First-principles data

[DFT-r2SCAN] La2AgAl7 (space group P-4m2), neutral La interstitial, 30-site supercell: density of states N(E) averaged over approximately E_F ± 0.4 eV = 0.407 states/eV per atom
[DFT-PBEsol] GeS (space group R3m), (11-20) surface plane, 11.3 Å thin film: γ_surf = 0.30 J/m2
[DFT-HSE06] La2NSeF (space group C2/m): V/N = 22.1 Å³ per atom
[DFT-r2SCAN] ZrIn2Ga (space group I4/mmm), (100) surface plane, 8.2 Å thin film: density of states N(E) averaged over approximately E_F ± 0.2 eV = 0.720 states/eV per atom
[DFT-PBEsol] SrCaF2 (space group R-3m), (10-10) surface plane, 11.8 Å thin film: electron work function = 2.73 eV
[DFT-HSE06] Ti2Ta2CoAl7 (space group Imm2), neutral missing Ti atom (site 1 of 2), 24-atom simulation cell, with respect to the elemental phases (remark: doubtful: it includes the strain energy of another functional's geometry): formation energy E_f = 2.38 eV
[DFT-PBEsol] ZnInNO (space group Pca21), neutral In vacancy, 32-atom cell, from the pure elements: formation energy E_f = 6.21 eV
[DFT-r2SCAN] TiNbGe (space group P-62m): density of states N(E) averaged over approximately E_F ± 0.4 eV = 0.734 states/eV per atom
[DFT-r2SCAN] Y3CuZn2 (space group P4/mmm), (101) surface plane, 9.9 Å thin film: density of states N(E) averaged over approximately E_F ± 0.2 eV = 0.879 states/eV per atom
[sX-LDA] fergusonite LuNbO4: computed largest spacing between adjacent energy levels near the Fermi level = 5.149 eV, computed gap between the highest occupied and lowest unoccupied levels = 5.149 eV
[HISS] PbSn4S5 (space group I4), (100) surface plane, 9.1 Å thin film: valence band maximum below the vacuum level = 5.16 eV
[DFT-HSE06] tetragonal SrTiO3, Mo atom occupying a Ti lattice site, substitution level 1/8: computed largest spacing between adjacent energy levels near the Fermi level = 1.733 eV, computed gap between the highest occupied and lowest unoccupied levels = 0.906 eV, net spin magnetisation per cell = 2 μB, largest on-site spin moment = 1.107 μB; vs experiment: undoped SrTiO3 (perovskite, I4/mcm): band gap = 3.26 eV (single crystal, 3 K, optical absorption)
[HSE12s] ZrNiCuAl (space group F-43m), (110) surface plane, 4.3 Å thin film: EA = 3.67 eV
[r2SCAN+SOC] HfTiMoCu (space group P4mm), (110) surface plane, 4.6 Å thin film: density of states N(E) averaged over approximately E_F ± 0.2 eV = 0.979 states/eV per atom
[DFT-r2SCAN] Pd2Ag7 (space group P-31m), Mg atom occupying an Ag lattice site (next to 10 Ag and 2 Pd), substitution level 1/21 (remark: doubtful): density of states N(E) averaged over approximately E_F ± 0.4 eV = 0.361 states/eV per atom
[DFT-HSE06] MgZr2Al (space group P4/mmm), neutral missing Zr atom, 36-atom simulation cell, with respect to the elemental phases (remark: doubtful: it includes the strain energy of another functional's geometry): formation energy E_f = 2.05 eV
[DFT-r2SCAN] TaIrCuNi3 (space group R3m): ΔH_f = -0.26 eV per atom
[DFT (LDA)] Si13C (space group Imm2), neutral C on the Si site (site 3 of 7), C-rich limit, 28-atom supercell (remark: doubtful: it includes the strain energy of another functional's geometry): formation energy E_f = 2.34 eV
[DFT-r2SCAN] HfZr3Mo4Si4 (space group Pm): average distance from Hf to its 9 nearest neighbors = 2.890 Å, average distance from Zr to its 9 nearest neighbors = 2.899 Å
[vdW-DF2] SrMgAu2Ge2 (space group C2/m), Li atom occupying an Au lattice site, substitution level 1/8 (remark: doubtful): density of states N(E) averaged over approximately E_F ± 0.4 eV = 0.417 states/eV per atom
[DFT-PBEsol] MoNi7 (space group P-6m2), neutral missing Ni atom (site 3 of 3), 24-site supercell: density of states N(E) averaged over approximately E_F ± 0.4 eV = 1.455 states/eV per atom
[DFT-HSE06] ScInBiO2 (space group I4mm): density of states N(E) averaged over approximately E_F ± 0.4 eV = 0.165 states/eV per atom, ΔE_mix vs. I4/mmm Sc2BiO2 and I4/mmm In2BiO2 = 2.274 meV atom⁻¹
[HSE12s] LaBiO2Se (space group P21/m), (110) surface, 10.3 Å film: computed E_g^dir = 2.838 eV
[HSE06+D3] SnPtS2Se2 (space group Cm), atomically thin sheet, 1L: computed E_g^dir = 2.171 eV
[DFT-HSE06] Hf4Ti3N7 (space group R3m), O atom occupying a N lattice site (site 7 of 7), 4.76% O doping: density of states N(E) averaged over approximately E_F ± 0.4 eV = 0.288 states/eV per atom
[DFT-HSE06] Sr2Ta2O7 (space group C2/m), (110) surface plane, 11.2 Å thin film: mean nearest-neighbor separation = 1.956 Å, slab thickness between the outermost nuclei = 10.01 Å, shortest interatomic contact = 1.817 Å
[DFT-PBEsol] FeGaGe (space group Fddd), Sn atom occupying a Ge lattice site, 25% Sn doping: density of states N(E) averaged over approximately E_F ± 0.4 eV = 0.524 states/eV per atom, spin polarisation near the Fermi level = -24.85 %, net spin magnetisation per cell = 4.386 μB, largest on-site spin moment = 1.274 μB
[DFT-PBEsol] HgP2 (space group Cm) (remark: doubtful: it relaxed to a cell whose proportions differ from the given one's by over 8%): ΔH_f = 0.04 eV per atom
[HSE12] Cu5ZnO8 (space group F-43m): largest on-site spin moment = 1.036 μB
[r2SCAN+SOC] Au4In3Sn3 (space group P3m1), Cu atom occupying an Au lattice site (site 1 of 4), substitution level 1/12: density of states N(E) averaged over approximately E_F ± 0.4 eV = 0.343 states/eV per atom
[DFT-r2SCAN] InAl3P4 (space group Cm): V/N = 21.7 Å³ per atom
[RS-DDH] Fr2HCl (space group R-3m), neutral missing Cl atom, 28-site supercell: computed largest spacing between adjacent energy levels near the Fermi level = 2.801 eV, computed gap between the highest occupied and lowest unoccupied levels = 1.831 eV, net spin magnetisation per cell = 1 μB, largest on-site spin moment = 0.017 μB